Computed values

InGaAl3N5 (space group R3m), +2% biaxial strain in the (0001) plane | PBE | CBM effective mass 0.19 m0
orthorhombic AlSi (space group Cmmm, orthorhombic) | PBEsol | volumetric mass density 2.971 g/cm³ | nearest-neighbor distance averaged over all atoms 2.693 Å | cell parameter a 2.693 Å | lattice parameter b 4.845 Å | lattice parameter c 4.718 Å | ⟨d⟩ from the Si site to its 10 NNs 2.733 Å
monoclinic Ca₂O₈V₃ (space group C2/m, monoclinic) | PBE+U | formation enthalpy -2.9 eV/atom
tetragonal Al₂Ni (space group I4/mmm, tetragonal) | LDA | mean density of states in a window of roughly ±0.2 eV centred on EF 0.252 states/eV per atom | average band velocity magnitude at EF 8.126 10⁵ m/s
monoclinic GeO₈Si₃ (space group C2/m, monoclinic), -0.5% equibiaxial strain in (100) | PBE | CBM effective mass 0.42 m0
trigonal BrI₃Sn₂ (space group P3m1, trigonal) | PBE+D3(BJ) | hole effective mass (harmonic mean over directions) 1.105 m0 | shear modulus (VRH average) 7.01 GPa | E_VRH 18.05 GPa | elastic stiffness coefficient c11 27.25 GPa | elastic stiffness coefficient c12 10.68 GPa
trigonal Ge₂InSbTe₅ (space group P3m1, trigonal), P3m1 ordering, 40% unlike pairs | r2SCAN | mean density of states in a window of roughly ±0.4 eV centred on EF 0.229 states/eV per atom
MoSTe, sheet | PBE | average in-plane Young's modulus Y2D 100.4 N/m
LiTaO3 (space group Cmcm), -1% biaxial strain in the (100) plane | PBEsol | cell volume per atom 14 Å³/atom [lab value: unstrained LiTaO3 (R3c): volume = 10.56 Å³/atom (diffraction)]
Co3Ni5B4 (space group Amm2), at 2 GPa | PBE | cell parameter a 4.223 Å | lattice parameter b 7.014 Å | lattice parameter c 7.021 Å | volumetric mass density 8.201 g/cm³ | nearest-neighbor distance averaged over all atoms 2.070 Å | minimum first-shell coordination distance d_min of Ni 2.109 Å
hexagonal Ge₃N₈Si₃ (space group P6̄, hexagonal) | PET-MAD-S 1.6+D3(BJ) (machine-learned potential) | cell volume per atom 11 Å³/atom
δ-NW, -1% equibiaxial strain in (112̄0) | revPBE | cell volume per atom 10 Å³/atom [lab value: unstrained NW (P-6m2): volume = 10.23 Å³/atom (diffraction)]
In2BiBr (space group Imm2), +1.5% biaxial strain in the (001) plane | PBEsol | maximum first-shell Br–neighbour separation r_max 3.057 Å | perpendicular strain ε⊥ along the (001) normal -1.448 %
ZnSe (space group P4/nmm), +3% biaxial strain in the (001) plane, other dimensions held | r²SCAN+D3(BJ) (remark: without LO-TO splitting) | ω_max(Γ) 232 cm-1 [lab value: unstrained ZnSe (zincblende, F-43m): highest zone-centre phonon = 207 cm⁻¹ (Raman scattering)]
Ba2ZrPbO6 (space group I4/m) | PBEsol (remark: doubtful: the cell is unstable against strain in DFT) | bulk modulus K 141 GPa
MoReS6 (space group P4/m) | PBEsol | mean density of states in a window of roughly ±0.2 eV centred on EF 0.358 states/eV per atom
triclinic CoGe₂K₆O₈ (space group P1̄, triclinic) | PBE+U | cell volume per atom 19 Å³/atom
Y3InN4 (space group Cmmm) | MS2 (remark: doubtful: it includes the strain energy of another functional's geometry) | relative energy vs. the C2/m ordering with 42% heteroatomic pairs 1.478 meV atom⁻¹
tetragonal AuNaO (space group P4/mmm, tetragonal) | SevenNet-l3i5 (machine-learned potential) | formation enthalpy -0.7 eV/atom
La4O3S3 (space group P2/m), at 6 GPa | PBEsol | maximum first-shell S–neighbour separation r_max 2.960 Å | relative volume variation -6.864 %
HfTi5N6 (space group C2/m), +1.6% biaxial strain in the (010) plane | LDA | cell parameter a 10.08 Å | lattice parameter b 2.970 Å | lattice parameter c 8.602 Å | volumetric mass density 7.158 g/cm³ | nearest-neighbor distance averaged over all atoms 2.099 Å | minimum first-shell coordination distance d_min of Hf 2.167 Å
3C-SiC (space group F-43m) | PBEsol | shear modulus (VRH average) 187.8 GPa | E_VRH 439.3 GPa | elastic stiffness coefficient c11 390.4 GPa | elastic stiffness coefficient c12 136.9 GPa | elastic stiffness coefficient c44 244.5 GPa [lab value: shear modulus = 186 GPa (β), Young's modulus = 400 GPa (β, ceramic), C11 = 395 GPa (3C, single crystal), C12 = 142 GPa (zinc blende (3C, beta), quoted earlier experiment), C44 = 256 GPa (β, single crystal, 298 K)]
cubic CoPt (space group Pm3̄m, cubic) | PBE | formation enthalpy 0.1 eV/atom [lab value: CoPt (P4/mmm): formation enthalpy = -26.8 kJ/mol (ordered)]
cubic Cl₃CsSn | RPBE | CBM effective mass 0.25 m0
trigonal Mo₂Se₃Te (space group P3m1, trigonal), -0.75% equibiaxial strain in (0001) | HSE06@PBE | calculated bandgap 1.0 eV [lab value: Mo2Se3Te (alloy, P63/mmc): optical gap = 1.42 eV (1 layer, photoluminescence peak)]
ZrCl, sheet | LDA (remark: without LO-TO splitting) | ω_max(Γ) 313 cm-1
Al4TeSeS2, sheet | HSE06@PBE (remark: doubtful) | E_vac − E_VBM 5.8 eV
orthorhombic CoIrRuW (space group Pmmm, orthorhombic), in the NbRuIrCo lattice | RPBE | mean density of states in a window of roughly ±0.2 eV centred on EF 0.616 states/eV per atom | average band velocity magnitude at EF 4.152 10⁵ m/s | largest atomic spin magnetic moment 0.000 μ_B
GeBr4 (space group P21/c), +3% biaxial strain in the (001) plane | r²SCAN+D3(BJ) | maximum first-shell Ge–neighbour separation r_max 2.285 Å | perpendicular strain ε⊥ along the (001) normal -1.576 %
clinoenstatite-type GeMgO₃ | LDA (remark: doubtful: it includes the strain energy of another functional's geometry) | formation enthalpy -2.5 eV/atom [lab value: GeMgO3 (phase not stated): formation enthalpy = -1208.3 kJ/mol (298 K)]
rhombohedral NSr₂ (space group R3̄m, rhombohedral), in the Ca₂N lattice | PBEsol | mean density of states in a window of roughly ±0.2 eV centred on EF 0.353 states/eV per atom | average band velocity magnitude at EF 4.227 10⁵ m/s
orthorhombic Co₂Fe₂YZr (space group Imm2, orthorhombic) | MACE-MPA-0 (machine-learned potential) | bulk modulus K 117 GPa